Calculated properties

formula	space group	system	method	volume [Å³/atom]	measured
bcc In	-	-	GGA-PBEsol	25.8	In (I4/mmm): volume = 26.02 Å³/atom (diffraction)
AlC3Nb4	P6_3/mmc, No. 194	-	GGA-PBE	13.1	-
BiF6K2Na	P4/mmm, No. 123	external pressure of 3 GPa	PET-OMAD-S (machine-learned potential)	17.4	-
HfMgO6SnZn	R3, No. 146	-	GGA-PBEsol	11.3	-